Computed values

We ran HSE06 on NaSbF<sub>6</sub> (R-3) and found that its calculated lowest direct bandgap is 7.81 eV.
When a (001)-oriented surface of Ba<sub>2</sub>Rh<sub>3</sub>IrP<sub>4</sub> (P-4m2) is calculated with r²SCAN, the specific surface energy is 0.70 J m⁻².
We ran r²SCAN on TaGa<sub>3</sub> (I4/mmm) and found that its magnetization M is 0.00 μB/atom.
When Ba<sub>2</sub>CaB<sub>6</sub>O<sub>12</sub> (R-3) is calculated with r2SCAN+rVV10, the magnetization M is 0.00 μB/atom.
We ran r2SCAN+D4 on a (001)-oriented surface of TiNF (Pmmn) and found that its specific surface energy is 0.17 J m⁻².
We ran r²SCAN on pure-silica chabazite (SiO<sub>2</sub>) (R-3m) and found that its magnetization M is 0.00 μB/atom.
We ran r2SCAN, with faces that a learned potential relaxed and DFT didn't on SrCuSF (P4/nmm) and found that its nanoparticle formation energy ΔE<sub>f</sub> at a size of 5 nm, using slab models relaxed only with a machine-learned interatomic potential is -2.211 eV per atom.
We ran HSE06 on SrCa<sub>3</sub>O<sub>4</sub> (Cmmm) and found that its calculated lowest direct bandgap is 5.09 eV.
When the (001) surface of Ge2TeSeS2 (P1) (another cut) is calculated with r2SCAN+rVV10, the specific surface energy is 0.52 J m⁻².
We ran our DFT code (r2SCAN) on Be-doped (10^19.5 cm⁻³) GaAs alloyed with 40% AlAs and grown at 900 °C with an anion share of 0.7 and found that its log10 of the solid solubility limit in atoms/cm³ is 20.48 and its chemical potential excess over saturation is -0.501 eV.
We ran r2SCAN+rVV10 on Th<sub>2</sub>SnSi<sub>3</sub> (Imm2) and found that its ΔH<sub>f</sub> is -0.52 eV per atom.
We ran r2SCAN+rVV10 on BaCu (R-3m) and found that its crystal density is 4.79 g/cc, its decomposition energy ΔE<sub>d</sub> (compound minus competing phases) is -15 meV/atom, its cohesive energy E<sub>c</sub> is 3.19 eV per atom and its electronic density of states at the Fermi level N(E<sub>F</sub>) is 0.49 per eV per atom.
We ran r²SCAN on Nd<sub>2</sub>Ni<sub>2</sub>In (Cmmm) and found that its crystal density is 7.85 g/cc, its decomposition energy ΔE<sub>d</sub> (compound minus competing phases) is -26 meV/atom and its electronic density of states at the Fermi level N(E<sub>F</sub>) is 0.59 per eV per atom.
We ran r²SCAN on Na2SeO4 (Fddd) and found that its calculated band-gap energy is 4.38 eV.
When Cd<sub>3</sub>O<sub>2</sub>Cl<sub>2</sub> (P2<sub>1</sub>/c) is calculated with HSE06, the calculated lowest direct bandgap is 2.84 eV.
We ran r²SCAN on AuMo6S8 (R-3) and found that its crystal density is 6.21 g/cc, its decomposition energy ΔE<sub>d</sub> (compound minus competing phases) is 52 meV/atom, its cohesive energy E<sub>c</sub> is 4.79 eV per atom and its electronic density of states at the Fermi level N(E<sub>F</sub>) is 0.56 per eV per atom.
When Na<sub>2</sub>ZrCl<sub>6</sub> (R-3) is calculated with HSE06, the calculated lowest direct bandgap is 4.95 eV.
When YOF (P-3m1) is calculated with r²SCAN, the calculated lowest direct bandgap is 5.47 eV. In experiments on YOF (R-3m), the band gap is 7.2 eV (powder).
When 400 °C-annealed CdTe with a ZnTe content of 50% and phosphorus doping of 10^17.25 cm⁻³ (growth conditions: 1000 °C, anion share 0.75, 10^0 bar hydrogen) is calculated with VASP (PBEsol with hybrid band edges), the log10 of the p-type carrier density in 1/cm³ is 17.60, the acceptor level measured from the valence-band edge is 0.0472 eV, the log10(compensating charge concentration [cm^-3]) is 15.05 and the chemical potential excess over saturation is -0.515 eV.
We ran VASP (PBEsol) on Si doped with 4×10¹⁴ cm⁻³ Al under +0.4% strain and found that its dopant ionisation energy is 40.0 meV and its root mean square (RMS) radius is 2.68 nm.
We ran r2SCAN+rVV10 on RbGeI<sub>3</sub> (P2<sub>1</sub>2<sub>1</sub>2<sub>1</sub>) and found that its crystal density is 4.69 g/cc, its decomposition energy ΔE<sub>d</sub> (compound minus competing phases) is -16 meV/atom and its cohesive energy E<sub>c</sub> is 2.74 eV per atom.
We ran r²SCAN on Cs3SbO4 (P21/m) and found that its cell volume per atom is 25.4 Å^3/atom.
We ran r²SCAN on LaGaGe (I4<sub>1</sub>md) and found that its magnetization M is 0.00 μB/atom.
We ran r²SCAN on U<sub>2</sub>RhC<sub>2</sub> (I4/mmm) and found that its calculated band-gap energy is 0.00 eV. Measurements on it find a band gap of 0 eV (a metal, no gap).
When ScZrTe<sub>4</sub> (P2/m) is calculated with r2SCAN+rVV10, the crystal density is 5.86 g/cc, the decomposition energy ΔE<sub>d</sub> (compound minus competing phases) is 63 meV/atom, the cohesive energy E<sub>c</sub> is 4.45 eV per atom and the electronic density of states at the Fermi level N(E<sub>F</sub>) is 0.36 per eV per atom.
When (ZnSe)_(1−x)(ZnS)_x with x = 40% (Na doping 10^17.7 cm⁻³, Be co-doping 10^16 cm⁻³, growth temp. 875 °C, anion share 0.9) is calculated with our DFT code (r2SCAN), the log10 of the p-type carrier density in 1/cm³ is 17.46, the acceptor level measured from the valence-band edge is 0.105 eV and the chemical potential excess over saturation is -0.241 eV.
When BaNiN (Pnma) is calculated with r²SCAN, the crystal density is 5.72 g/cc, the decomposition energy ΔE<sub>d</sub> (compound minus competing phases) is 18 meV/atom, the cohesive energy E<sub>c</sub> is 4.39 eV per atom and the electronic density of states at the Fermi level N(E<sub>F</sub>) is 0.10 per eV per atom.
We ran PBE on a (11-20)-oriented surface of RbPd<sub>5</sub> (P6/mmm) and found that its specific surface energy is 0.79 J m⁻².
When PbHfO<sub>4</sub> (Cmmm) is calculated with r²SCAN, the crystal density is 9.36 g/cc, the decomposition energy ΔE<sub>d</sub> (compound minus competing phases) is 30 meV/atom and the cohesive energy E<sub>c</sub> is 5.78 eV per atom.
When hydrogen in rhodium with 1000 ppm of titanium at +1.5 GPa and 145°C is calculated with PBE with harmonic transition-state theory and trapping (remark: positive pressure is hydrostatic tension), the log10 of the apparent diffusivity in m²/s is -12.01 and the log₁₀[Φ/(mol m⁻¹ s⁻¹ Pa^(−1/2))] is -14.72.
When Sr<sub>2</sub>Mg(BO<sub>3</sub>)<sub>2</sub> (C2/m) (ion: H, by: interstitial) is calculated with the learned potential PET-MAD (on structures that it relaxed and DFT didn't), the activation energy for interstitial hydrogen hopping from a machine-learning force field is 0.36 eV.
We ran HSE06 on Na2La2Ti3O10 (I4/mmm) and found that its calculated band-gap energy is 3.66 eV. Experiment gives it a band gap of 3.5 eV (powder).